DFT results

Ti3C2F (P-4m2) ([100]–[001] shear strain: +3.38%) was studied in DFT-PBEsol, where its mean nearest-neighbour distance equals 2.140 Å, its minimum first-shell distance around C equals 2.109 Å and its maximum distance from C to its first-shell neighbors equals 2.207 Å.
Within DFT-PBE, V2FeNiSb8 (P2/m) is found to have a magnetization M of 0.0 μB/atom.
ordered In0.625Ga0.375Se0.625S0.375 (Pm) (biaxially strained by +1% in the (001) plane) was studied in SevenNet-0+D3(BJ) (machine-learned potential), where its mean atomic volume equals 27 Å3/atom.
Within DFT-PBEsol, ordered Hf0.25Zr0.75O2 (Pmm2) (biaxially strained by -2% in the (100) plane) (remark: doubtful) is found to have a harmonic average of the effective mass of holes over crystal directions of 1.411 m_0.
face-centered cubic gold was studied in DFT (LDA), where its bulk modulus B0 equals 210 GPa. When it is measured, the bulk modulus is 171 GPa.
Within optB88-vdW, tantalum pentoxide (I4/mmm) (P = 7.5 GPa) is found to have a calculated lowest direct band-gap energy E_dir of 1.881 eV. In the lab, Ta2O5 (Amm2) at ambient pressure shows a band gap of 4.0 eV (powder, diffuse reflectance).
ordered W0.5Mo0.5SSe (P-6m2) (biaxially strained by +1.5% in the (0001) plane) was studied in r²SCAN+rVV10, where its total energy per atom referenced to zero strain equals 6.832 meV atom⁻¹ and its average in-plane stress (tensile positive) equals 3.768 GPa.
CdHgZnTe3 (Imm2) (biaxially strained by +1.5% in the (001) plane) was studied in DFT-PBEsol (remark: doubtful: the gap is so narrow that the bands may be inverted), where its electron effective mass m* equals 0.03 m_0.
Zr3Ge3N8 (C2) (+1% biaxial strain in the (100) plane, other dimensions held) was studied in B3LYP, where its calculated bandgap energy equals 3.2 eV.
ordered SrHf0.5Zr0.5O3 (Fm-3m) was studied in DFT-r2SCAN, where its a-axis length equals 8.265 Å, its density equals 6.363 g/cm^3 and its mean nearest-neighbour distance equals 2.233 Å.
Within DFT-r2SCAN, KCu4Se3 (P4/mmm) is found to have an average DOS within approximately ±0.2 eV of the Fermi level of 0.384 states/eV per atom.
Within PET-OMAD-S (machine-learned potential), Cd7S6Se (R3m) (biaxially strained by -0.5% in the (0001) plane) is found to have a total energy per atom referenced to zero strain of 0.383 meV atom⁻¹ and an average in-plane stress (tensile positive) of -0.481 GPa.
SnSi2Ge3 (Cc) (biaxially strained by +1.5% in the (001) plane) was studied in r²SCAN+rVV10, where its calculated bandgap energy equals 0.4 eV.
KAg2SbS4 (I-42m) was studied in vdW-DF-C09 (remark: doubtful: it relaxed to a cell whose proportions differ from the given one's by over 8%), where its formation enthalpy equals -0.5 eV atom⁻¹.
Ir2CoNi5Si8 (Pm) (biaxially strained by +1.5% in the (001) plane) was studied in DFT-r2SCAN, where its average DOS within approximately ±0.4 eV of the Fermi level equals 0.301 states/eV per atom.
A free-standing 2D crystal of ordered SnGePI0.5Br0.5 (both in-plane lattice constants changed by -1.5%) was studied in PET-OMAD-S (machine-learned potential), where its total energy per atom referenced to zero strain equals 2.318 meV atom⁻¹ and its average in-plane stress (tensile positive) equals -1.167 N/m.
Within DFT-PBEsol, hexagonal PtSn is found to have a mean atomic volume of 20 Å3/atom. Measurements on it find a volume of 19.91 Å³/atom (diffraction).
Within DFT-PBEsol, FeB-type TiSi (Pnma) (+3% biaxial strain in the (001) plane, other dimensions held) is found to have a calculated bandgap energy of 0.0 eV. Experimentally, unstrained TiSi (Pnma) has a band gap of 0 eV (metallic, no gap).
Within DFT-PBEsol, Hf3ZrO8 (I-42m) (+3% biaxial strain in the (100) plane, other dimensions held) is found to have a total energy per atom referenced to zero strain of 24.80 meV atom⁻¹ and an average in-plane stress (tensile positive) of 10.39 GPa.
ZrTiNbN3 (P3m1) was studied in PET-OMat-S (machine-learned potential), where its mean atomic volume equals 11 Å3/atom.
Within DFT-PBE, ordered ZnIn0.5Al1.5O4 (R-3m) (remark: doubtful: it includes the strain energy of another functional's geometry) is found to have a formation enthalpy of -2.3 eV atom⁻¹.
NbReGe2Si2 (Cm) (biaxially strained by -0.5% in the (001) plane) was studied in DFT-PBEsol, where its average DOS within approximately ±0.2 eV of the Fermi level equals 0.239 states/eV per atom, its total energy per atom referenced to zero strain equals 1.025 meV atom⁻¹ and its average in-plane stress (tensile positive) equals -2.142 GPa.
Within DFT-r2SCAN, Ru3Ir (P-3m1) (+2% biaxial strain in the (11-20) plane) is found to have a calculated bandgap energy of 0.0 eV.
ordered MoSe0.5Te1.5 (P3m1) was studied in rVV10, where its lowest Γ-point phonon frequency excluding acoustic modes (imaginary reported as negative) equals 22.95 cm⁻¹.